crystal & space group & system & theory & remark & result & observed \\
\hline
Ag2InScSe3S & P1, No. 1 & - & PET-MAD-S 1.6 (machine-learned potential) & - & ΔE_f -0.86 eV/atom & - \\
Hf2ScN & P63/mmc, No. 194 & uniaxial [11-20] strain of +1.2% & hybrid DFT (HSE06) & - & cell volume per atom 17.9 Å³ per atom & - \\
Li2MgCl4 & Cmmm, No. 65 & - & DFT-PBEsol & - & ΔE_f -1.91 eV/atom & - \\
Ca2N2S & C2/c & - & HISS & - & cell volume per atom 18.1 Å³ per atom & - \\
SrPdO3 & P63mc, No. 186 & - & TPSS & - & cell volume per atom 14.2 Å³ per atom & - \\
infinite-layer BaCuO2 & - & - & PBEsol+D4 & without LO-TO splitting & maximum zone-center phonon frequency (no LO-TO splitting) 450 cm^-1 & - \\
BaNi2Si2 & C2/m, No. 12 & - & optB86b-vdW & - & cell volume per atom 19.4 Å³ per atom & BaNi2Si2 (Cmcm): volume = 19.70 Å³/atom (diffraction) \\
Nb2GaC MAX phase & - & ε_biax = +2.4% in the (10-10) plane, all other strains zero & CHGNet 0.3.0 (machine-learned potential) & - & frequency of the lowest Γ-point optical mode (negative values denote imaginary frequencies) 31.85 cm^-1 & - \\
In4AlPAs4 & Imm2, No. 44 & P = 1.5 GPa & vdW-DF-cx & - & calculated band-gap energy 0.24 eV & - \\
HfNb2MoC4 & P2/m & - & DFT (r2SCAN) & - & average distance from the Mo site to its 6 nearest neighbors 2.239 angstrom & - \\
NaLiBe2Bi2 & P-3m1, No. 164 & - & DFT (r2SCAN) & doubtful: the cell is unstable against strain in DFT & bulk modulus B 34 GPa & - \\
YAgCuIn & F-43m, No. 216 & - & SCAN & - & ΔE_f -0.41 eV/atom & - \\
WSiC2 & Pmc21, No. 26 & - & DFT-PBEsol & - & ΔE_f 0.32 eV/atom & - \\
NbV2C2 & R-3m, No. 166 & - & DFT (r2SCAN) & - & room-temperature resistivity 17.1 μΩ cm & - \\
RuO2 & P42/mnm, No. 136 & -1.5% biaxial strain parallel to (001) & mBEEF & - & calculated band-gap energy 0.00 eV & unstrained RuO2 (rutile, P42/mnm): band gap = 0 eV (metallic, no gap) \\
Si7C & Pmm2 & - & DFT-PBEsol & - & frequency of the lowest Γ-point optical mode (negative values denote imaginary frequencies) 122.0 cm^-1 & - \\
Mg2Rh & P-3m1, No. 164 & - & MS1 & - & N(E) within ~0.2 eV of E_F 0.437 states/eV per atom & - \\
YNb2Ru3 & P4/mmm & - & DFT-PBEsol & - & lattice parameter a 3.142 angstrom; lattice constant c 10.18 angstrom; volumetric mass density 9.546 g/cm^3; average nearest-neighbor distance 2.721 angstrom & - \\
B7NSb6 & R3 & - & SCAN0 & - & calculated band-gap energy 2.56 eV & - \\
MgZr3N & Pmmm, No. 47 & - & DFT-PBEsol & - & cell volume per atom 18.6 Å³ per atom & - \\
Mo3Nb & Cmcm, No. 63 & - & PET-OMAD-S (machine-learned potential) & - & ΔE_f -0.07 eV/atom & - \\
InMnVCl6 & P312, No. 149 & - & LDA+U & - & N(E) within ~0.2 eV of E_F 0.446 states/eV per atom; spin polarization near E_F 99.85 %; highest spin magnetic moment among all atomic sites 4.517 μB & - \\
Gd3ScC & Pm-3m & - & DFT-PBEsol & - & frequency of the lowest Γ-point optical mode (negative values denote imaginary frequencies) 82.86 cm^-1 & - \\
GaTaO4 & F-43m, No. 216 & - & HSE12 & - & calculated band-gap energy 6.84 eV & GaTaO4 (P2/c): band gap = 4.61 eV (powder, diffuse reflectance) \\
MgCd2SeTe2 & Cm & at 2 GPa & PET-MAD-S 1.6 (machine-learned potential) & - & cell volume per atom 30.9 Å³ per atom & - \\
Mn2Ru4Al3In3 & I4/mmm, No. 139 & in the Mn2Fe4Al3In3 lattice & PBEsol+DMFT & - & largest long-lived d-shell local moment in the paramagnetic state 3.300 μB; max. instantaneous d moment 3.480 μB & - \\
MgK2ZnH5F & I4mm, No. 107 & - & r²SCAN+D4 & doubtful: the cell and its end members may not have kept one structure & alloy formation enthalpy from the Fm-3m parent compounds MgK2ZnF6 and MgK2ZnH6 -7.296 meV atom⁻¹ & - \\
HfZrGe2 & R-3m & on the lattice of HfTiGe2 & WC & - & N(E) within ~0.2 eV of E_F 0.234 states/eV per atom; average Fermi velocity 4.836 10⁵ m/s & - \\
4H-SnSe2 & P63mc & - & r²SCAN+rVV10+SOC & - & cell volume per atom 26.3 Å³ per atom & SnSe2 (P-3m1): volume = 25.73 Å³/atom (diffraction) \\
Pt2CuB & P-3m1, No. 164 & in the Pt2AgB lattice & DFT (r2SCAN) & - & calculated band-gap energy 0.00 eV & - \\
CsFeF6 & R-3m & - & r²SCAN+rVV10 & - & cell volume per atom 16.4 Å³ per atom & - \\
MgYCu2 & P4/mmm & on the lattice of MgScCu2 & WC & - & N(E) within ~0.2 eV of E_F 0.548 states/eV per atom; average Fermi velocity 5.563 10⁵ m/s & - \\